Computed values

[r2SCAN+rVV10] HfS3 (P2_1/m), Ru on the S site (site 2 of 3), Ru doping level: 16.7%: lattice constant a = 4.976 Å, lattice constant c = 8.671 Å, change in volume per atom = -4.463 %
[r²SCAN] Hf5Si3 (P6_3/mcm): density of states within about 0.4 eV of the Fermi level = 0.447 states/eV per atom
[SevenNet-l3i5 (machine-learned potential)] Ba3In2Ge4 (C2/m), Sb substituting for Ge (next to 3 In), 1 in 12: substitution energy = -0.42 eV
[optB88-vdW] TiVMo2N4 (P-6m2), C substituting for N (next to 3 Mo and 3 V), 1 in 16 (remark: doubtful: it includes the strain energy of another functional's geometry): substitution energy = 1.62 eV
[SCAN+rVV10] HfS2Br2 (C2/m): formation energy = -1.45 eV per atom
[HSE06] orthorhombic LaS2: volume = 23.1 Å³ per atom; vs lab value: volume 22.93 Å³/atom (diffraction)
[PBEsol] LiVSi2O6 (C2/c), (001) surface, 9.9 Å film: magnetic moment = 0.20 μB per atom
[PET-OMat-S (machine-learned potential)] phi-AgIn2 (I4/mcm), Hf on the Ag site, 1 out of 8: substitution energy = 0.10 eV